rhombohedral C2 N3 Zr5 (R-3m, No. 166); PBE; cell volume per atom: 12.5 Å3/atom
cubic Ir2 Mg1 O4 (Fd-3m, No. 227), +1% biaxial strain in the (001) plane; mBJ (remark: doubtful); mh* (harmonic average over directions): 6.223 m₀
orthorhombic B4 Hf3 Ti1 (Cmmm, No. 65); PBEsol; calculated VBM–CBM gap: 0.00 eV
TiSn3S3Se5 (P3m1), +0.5% biaxial strain in the (0001) plane; vdW-DF-cx (remark: doubtful: the gap is so narrow that the bands may be inverted); mh* (harmonic average over directions): 0.727 m₀
CdHg4S5 (I-4m2); r2SCAN+rVV10; cell volume per atom: 25.7 Å3/atom
monoclinic N5 Nb3 Ta2 (C2/m, No. 12); r2SCAN+rVV10; calculated VBM–CBM gap: 0.00 eV
cubic Cu1 Ni2 Sn1 (F-43m, No. 216), at 1.5 GPa; MACE-MPA-0 (machine-learned potential); cell volume per atom: 13.2 Å3/atom [measured: Cu1 Ni2 Sn1 (Fm-3m) at ambient pressure: volume = 13.05 Å³/atom (diffraction)]
monoclinic Hf1 Mo1 S8 V2 (P2/m, No. 10); PBE; density of states N(E) averaged over approximately EF ± 0.4 eV: 0.650 states/eV per atom
tetragonal Li2 Si2 Sr1 (I4/mmm, No. 139); PET-OMat-S (machine-learned potential) (remark: without LO-TO splitting); highest-frequency Γ mode without LO–TO splitting: 431 cm⁻¹
orthorhombic C1 N2 Nb2 W1 (Amm2, No. 38); PBE; cell length a: 2.868 angstrom; b: 8.862 angstrom; c: 5.115 angstrom; theoretical density: 10.47 g/cm³; average nearest-neighbor distance ⟨dNN⟩: 2.210 angstrom
K2PtC2 (P-3m1), +3% uniaxial strain along [11-20]; PBE; lowest optical phonon frequency at Γ (imaginary shown as negative): 50.20 cm⁻¹
Ta2VC3 (P-3m1); LDA (remark: doubtful); total DOS at the Fermi energy: 0.399 states/eV per atom
rhombohedral B1 C1 Ge1 V1 (R3m, No. 160); r2SCAN+rVV10 (remark: doubtful: it includes the strain energy of another functional's geometry); E_f: 0.14 eV/atom
monoclinic Ge3 Sn2 Te5 (C2/m, No. 12), +0.5% biaxial strain in the (001) plane; rev-vdW-DF2; cell volume per atom: 30.5 Å3/atom
tetragonal In1 N2 Sc1 (P4/mmm, No. 123), +1.5% uniaxial strain along [001]; PBE; cell volume per atom: 12.4 Å3/atom
hexagonal Nb1 Re1 S2 Te2 (P-6m2, No. 187); r2SCAN+D3(BJ); cell volume per atom: 22.2 Å3/atom